Simulation summary

Ge3S5Te in P3m1 was studied in TM, where its average DOS within approximately ±0.2 eV of the Fermi level equals 0.255 states/eV per atom.

Within PBEsol, Y2Au3Si in Pmm2 (under biaxial strain of +1.5% in the (100) plane) is found to have an average DOS within approximately ±0.2 eV of the Fermi level of 0.479 states/eV per atom and an avg. in-plane stress (+ = tension) of 3.491 GPa.

Fe2Pd in P-3m1 was studied in PBEsol+SOC, where its average DOS within approximately ±0.2 eV of the Fermi level equals 1.163 states/eV per atom, its highest spin moment of any atom equals 2.907 Bohr magnetons and its largest absolute orbital contribution to an atom's magnetic moment equals 0.071 Bohr magnetons.

Within r2SCAN, YNi4Ga2Al in R-3m is found to have an average DOS within approximately ±0.2 eV of the Fermi level of 0.432 states/eV per atom.

Zr2Si in I4/mcm was studied in HSE06, where its average DOS within approximately ±0.2 eV of the Fermi level equals 0.357 states/eV per atom.

Ti3Pb in Cmcm was studied in LDA, where its average DOS within approximately ±0.2 eV of the Fermi level equals 1.024 states/eV per atom.

Within WC, Sc5Ag4Si in P4/mmm (remark: doubtful: the average over energy may be far from the value at the Fermi level itself, and can even change the other way) is found to have an average DOS within approximately ±0.2 eV of the Fermi level of 0.911 states/eV per atom.

ScP in P-6m2 (+1.5% uniaxial strain along [11-20]) was studied in r2SCAN, where its average DOS within approximately ±0.2 eV of the Fermi level equals 0.113 states/eV per atom, its E(ε) − E(0) equals 1.790 meV atom⁻¹ and its uniaxial stress σ (positive in tension) equals 2.038 GPa.

RbCuScF6 in P312 (on the lattice of RbCuAlF6) was studied in PBEsol (remark: doubtful: the average over energy may be far from the value at the Fermi level itself, and can even change the other way), where its average DOS within approximately ±0.2 eV of the Fermi level equals 0.612 states/eV per atom.

Within PBEsol, Au4Mg3 in Immm (at the lattice parameters of Au4Ag3) is found to have an average DOS within approximately ±0.2 eV of the Fermi level of 0.272 states/eV per atom.

Within PBEsol, Hg5Cu3 in P4/mmm is found to have an average DOS within approximately ±0.2 eV of the Fermi level of 0.323 states/eV per atom.

Within r2SCAN, Y2IrPd3 in R-3m is found to have an average DOS within approximately ±0.2 eV of the Fermi level of 0.721 states/eV per atom.

CaCuBr6 in R-3 was studied in r2SCAN, where its average DOS within approximately ±0.2 eV of the Fermi level equals 1.064 states/eV per atom.

Within LDA, FePtPdCu in I-4m2 is found to have an average DOS within approximately ±0.2 eV of the Fermi level of 0.531 states/eV per atom, an average vF of 4.525 10⁵ m/s, a spin polarization near the Fermi level of -36.35 %, a highest spin moment of any atom of 2.960 Bohr magnetons, a magnetocrystalline anisotropy energy per unit volume (positive values favor an easy axis) of -1.613 MJ/m³ and an element-resolved orbital moment for the most magnetic element of 0.110 Bohr magnetons.

Within rev-vdW-DF2, NbAl2 in P6422 is found to have an average DOS within approximately ±0.2 eV of the Fermi level of 0.793 states/eV per atom.

Within HSE06, IrPt4Ni3 in I4/mmm is found to have an average DOS within approximately ±0.2 eV of the Fermi level of 0.368 states/eV per atom, a spin polarization near the Fermi level of -25.80 % and a highest spin moment of any atom of 1.319 Bohr magnetons.

CdOsH6 in R-3 was studied in r2SCAN (remark: doubtful: the cells may be in different spin or electronic states, so their differences needn't come from the stated change), where its average DOS within approximately ±0.2 eV of the Fermi level equals 0.709 states/eV per atom.

Within optB88-vdW, TaRhNi4 in F-43m (+2% (111) biaxial strain, out-of-plane dimension fixed) is found to have an average DOS within approximately ±0.2 eV of the Fermi level of 1.165 states/eV per atom.

Zr2S2SeTe in Cm (under 1 GPa pressure) was studied in rev-vdW-DF2, where its average DOS within approximately ±0.2 eV of the Fermi level equals 0.124 states/eV per atom.

BaLa2Hg4 in Immm was studied in MGGAC, where its average DOS within approximately ±0.2 eV of the Fermi level equals 0.920 states/eV per atom.

Within HSE06, SbTe in Fm-3m is found to have an average DOS within approximately ±0.2 eV of the Fermi level of 0.594 states/eV per atom and an average vF of 14.57 10⁵ m/s.

TiTe3Se in Ama2 was studied in mTASK, where its average DOS within approximately ±0.2 eV of the Fermi level equals 0.123 states/eV per atom.

Cu3Ti-type Cu3Sn was studied in BEEF-vdW, where its average DOS within approximately ±0.2 eV of the Fermi level equals 0.274 states/eV per atom.

Within SCAN+rVV10, molybdenum(III) chloride in Pm-3m is found to have an average DOS within approximately ±0.2 eV of the Fermi level of 1.113 states/eV per atom and an average vF of 3.719 10⁵ m/s.

Within r2SCAN, Au2In4Pb in I4mm is found to have an average DOS within approximately ±0.2 eV of the Fermi level of 0.435 states/eV per atom.

Within r2SCAN, CaWMnP2 in I-4m2 (+1% uniaxial strain parallel to [100]) is found to have an average DOS within approximately ±0.2 eV of the Fermi level of 0.527 states/eV per atom, a spin polarization near the Fermi level of 2.59 % and a highest spin moment of any atom of 3.196 Bohr magnetons.

Sc4Bi3Se in Cmmm (under 1.5 GPa pressure) was studied in vdW-DF-cx, where its average DOS within approximately ±0.2 eV of the Fermi level equals 0.385 states/eV per atom.

RbMnP in P4/nmm was studied in PBEsol+SOC, where its average DOS within approximately ±0.2 eV of the Fermi level equals 0.824 states/eV per atom, its highest spin moment of any atom equals 1.662 Bohr magnetons and its largest absolute orbital contribution to an atom's magnetic moment equals 0.028 Bohr magnetons. Measurements on it find an ordered moment of 3.87 μB (powder, for Mn, 12.5 K, neutron diffraction).

RuNi3Ge2Si2 in Amm2 was studied in r2SCAN, where its average DOS within approximately ±0.2 eV of the Fermi level equals 0.187 states/eV per atom.

Al2TaC2 in Immm (under 1.5 GPa pressure) was studied in r²SCAN+SOC, where its average DOS within approximately ±0.2 eV of the Fermi level equals 0.344 states/eV per atom.

Within HSE06, IrNiZn6 in Pmm2 is found to have an average DOS within approximately ±0.2 eV of the Fermi level of 0.242 states/eV per atom.

Ta5Cr4 in I4/mmm was studied in PBEsol, where its average DOS within approximately ±0.2 eV of the Fermi level equals 0.889 states/eV per atom.